{"formula": "Hf2NbTe2", "sg": "I4/mmm", "xc": "r²SCAN+D3(BJ)", "volume [Å³/atom]": 23.9}
{"formula": "WTaMo4", "sg": "Cmmm, no. 65", "xc": "HSE06", "volume [Å³/atom]": 15.8}
{"formula": "ordered SrRu2Si1.5Ge0.5", "sg": "Amm2, no. 38", "xc": "HISS", "volume [Å³/atom]": 18.4}
{"formula": "Sn3SSe2", "sg": "C2/m, no. 12", "xc": "SOGGA", "volume [Å³/atom]": 25.0}
{"formula": "CaMgGa2Al", "sg": "I-4m2", "xc": "r²SCAN", "volume [Å³/atom]": 20.8}
{"formula": "ordered Mg0.25Zn0.75O", "sg": "P3m1, no. 156", "case": "under uniaxial strain of +0.75% in the [0001] direction", "xc": "GGA-PBEsol", "volume [Å³/atom]": 11.8}
{"formula": "ScAl", "sg": "P21/m, no. 11", "xc": "SG4", "volume [Å³/atom]": 19.8}
{"formula": "cubic perovskite MgTlF3", "xc": "r²SCAN", "volume [Å³/atom]": 13.6}
{"formula": "KNaZnO2", "sg": "C2/c", "xc": "r²SCAN+D3(BJ)", "volume [Å³/atom]": 14.6, "experimental value": "KNaZnO2 (P21/c): volume 15.13 Å³/atom (diffraction)"}
{"formula": "La2Al3C", "sg": "Imm2, no. 44", "xc": "MS0", "volume [Å³/atom]": 21.3}
{"formula": "ordered Na0.5Li0.5BeAs", "sg": "P-3m1, no. 164", "xc": "GGA-PBEsol", "volume [Å³/atom]": 16.7}
{"formula": "Cu2SnS3", "sg": "Imm2, no. 44", "case": "(001) biaxial strain, ε = -2%", "xc": "HISS", "volume [Å³/atom]": 19.8, "experimental value": "unstrained Cu2SnS3 (Cc): volume 20.06 Å³/atom (293 K, diffraction)"}
{"formula": "Zr2TaCN", "sg": "C2, no. 5", "xc": "MACE-MPA-0 (machine-learned potential)", "volume [Å³/atom]": 14.1}
{"formula": "NiB", "sg": "Cmcm, no. 63", "case": "under uniaxial strain of -1.5% in the [010] direction", "xc": "GGA-PBEsol", "volume [Å³/atom]": 7.8, "experimental value": "unstrained NiB (Cmcm): volume 8.02 Å³/atom (diffraction)"}
{"formula": "ZnAl3", "sg": "C2/m, no. 12", "xc": "BLYP", "volume [Å³/atom]": 17.4}
{"formula": "InHfIr2", "sg": "I4/mmm, no. 139", "xc": "PET-OMat-S (machine-learned potential)", "volume [Å³/atom]": 17.2}